## HgS in #154
DFT-PBE results
remark: without LO-TO splitting
top optical phonon: 337 cm-1
experimental value: highest zone-centre phonon 347.6 cm⁻¹ (cinnabar, powder, Raman spectroscopy)